DFT results

As measured, MnNi (L1_0, P4/mmm) has an ordered moment of 3.8 μB (for Mn). According to OFR2, MnNi [P4/mmm] has a spin moment of Mn of 3.17 μB and a spin moment of Ni of 0.00 μB.
In experiments on HoMnO3 (P63cm), the ordered moment is 3.5 μB (hexagonal, for Mn, 4.2 K). At the rev-vdW-DF2 level, hexagonal HoMnO3 [P63cm, No. 185] (remark: 4f moments left out) shows a spin moment of Mn of 3.04 μB.
In experiments on Pd2MnSn (Fm-3m), the ordered moment is 4.23 μB (for Mn, magnetic and neutron diffraction study). At the MS2 level, Heusler Pd2MnSn shows a spin moment of Mn of 4.10 μB.
When MnF2 (P42/mnm) is measured, the ordered moment is 5 μB (rutile, for Mn). According to LDA, rutile-type MnF2 has a spin moment of Mn of 4.01 μB.
In experiments on Mn3B4 (Immm), the ordered moment is 0.44 μB (powder, for Mn, Mn at 4(g) site, neutron diffraction). According to AM05, Mn3B4 [Immm, No. 71] has a spin moment of Mn of 1.47 μB.
According to r²SCAN, spinel ZnMn2O4 has a spin moment of Mn of 3.23 μB.
Experiment gives MnTe2 (Pa-3) an ordered moment of 5 μB (cubic, for Mn, 4.2 K). According to HSEsol, pyrite-type MnTe2 has a spin moment of Mn of 4.49 μB.
As measured, CsMnBr3 (P63/mmc) has an ordered moment of 3.5 μB (CsNiCl3 type, for Mn, 4.5 K). At the r²SCAN+D4 level, CsMnBr3 [P63/mmc, No. 194] shows a spin moment of Mn of 4.47 μB.
When MnCr2S4 (Fd-3m) is measured, the ordered moment is 4.7 μB (powder, for Mn, 4.2 K, neutron diffraction) and the ordered moment is 3 μB (powder, for Cr, 4.2 K, neutron diffraction). At the PBE+D3 level, spinel MnCr2S4 (remark: D3 may have made this false) shows a spin moment of Mn of 3.78 μB and a spin moment of Cr of 2.50 μB.
In the lab, MnB2 (P6/mmm) shows an ordered moment of 2.6 μB (powder, for Mn, neutron diffraction). According to r²SCANh, AlB2-type MnB2 has a spin moment of Mn of 3.36 μB.
Experimentally, MnNiSb (F-43m) has an ordered moment of 3.85 μB (half-Heusler, for Mn, spin moment only, XMCD sum rules) and an ordered moment of 0.19 μB (for Ni, 15 K, polarized neutron scattering). At the optB88-vdW level, C1b MnNiSb shows a spin moment of Mn of 3.61 μB and a spin moment of Ni of 0.28 μB.
Experimentally, SrMn2As2 (P-3m1) has an ordered moment of 3.6 μB (trigonal CaAl2Si2-type, for Mn, neutron diffraction). According to HSEsol, SrMn2As2 [P-3m1, No. 164] has a spin moment of Mn of 4.27 μB.